PBE gives the (11-20) surface of WMoB4 (R3m) (9.0 Å film) a work function of 5.00 eV.
PBE gives the (110) surface of iron silicide (Fe$_3$Si) (No. 225) (7.9 Å slab) a work function of 4.75 eV.
PBEsol gives the (110) surface of Pt2Mo-type VNi2 (Immm) (10.3 Å film) a work function of 4.95 eV.
PBE predicts that a film with its surfaces parallel to the (001) planes of lutetium sulfide (LuS) (thickness ~11 Å, Zr replacing the outermost Lu atoms) has a work function of 3.21 eV.
PBE predicts that the (11-20) surface of Bi4Te2Se (R-3m) (4.4 Å film) has a work function of 3.74 eV.
PBEsol gives the (001) surface of Co$_5$Pt intermetallic (No. 10) (12.2 Å slab) a work function of 5.20 eV.
RPBE gives the (110) surface of ruthenium zinc silicide (Ru$_2$ZnSi) (No. 123) (8.2 Å slab) a work function of 4.57 eV.
PBE predicts that a nanosheet of Nb2 S1 Te3 (remark: doubtful) has a work function of 5.15 eV.
PBE gives a (001) film of LuN (about 10 Å thick, with La for the outermost Lu) a work function of 1.77 eV.
PW91 predicts that Pb3 Se2 Te1 (100) (No. 71) (6.7 Å slab) (remark: doubtful) has a work function of 4.25 eV.
When the (110) surface of Fe (Im-3m) is measured, the work function is 5.12 eV ((110) face). r2SCAN predicts that the (110) surface of bcc Fe (Im-3m) (17.7 Å film) has a work function of 4.87 eV.
PBEsol predicts that the (11-20) surface of NiPt intermetallic (No. 187) (6.7 Å slab) has a work function of 5.00 eV.
PBE gives Ge1 Ni1 Pt1 Si1 (100) (No. 31) (8.7 Å slab) a work function of 4.78 eV.
When YB4 (phase not stated) is measured, the work function is 3.45 eV (1890 K, effective work function, approximate, thermionic emission). r2SCAN gives the (100) surface of YB4 (P4/mbm) (14.2 Å film) a work function of 3.71 eV.
PBE gives CsCl-type IrAl (110) (6.3 Å slab) a work function of 5.01 eV.
r2SCAN+rVV10 predicts that the (010) surface of CoP2 (P21/c) (8.3 Å film) has a work function of 5.31 eV.
PBEsol predicts that a film with its surfaces parallel to the (001) planes of zirconium carbide (ZrC) (thickness ~9 Å, Ti replacing the outermost Zr atoms) has a work function of 4.75 eV.
In the lab, the (001) surface of Mo (Im-3m) shows a work function of 4.53 eV (bcc, single crystal, (001) face). PBE predicts that bcc Mo (001) (7.8 Å slab) has a work function of 3.96 eV.
PBEsol predicts that the (11-20) surface of cobalt telluride (CoTe) (No. 194) (5.9 Å slab) has a work function of 4.59 eV.
Experimentally, Co (fcc, Fm-3m) has a work function of 5 eV. LDA gives the (110) surface of Co (Fm-3m) (3.7 Å film) a work function of 4.70 eV.
PBEsol gives the (11-20) surface of CuFe intermetallic (No. 166) (6.2 Å slab) a work function of 4.36 eV.
rev-vdW-DF2 gives a (10-10) film of Zn (about 11 Å thick, with In for the outermost Zn) a work function of 3.86 eV.
LDA predicts that the (0001) surface of Li$_3$Ga$_2$ intermetallic (No. 166) (9.2 Å slab) has a work function of 4.24 eV.
PBEsol gives tetragonal CsO$_2$ (001) (17.9 Å slab) a work function of 4.17 eV.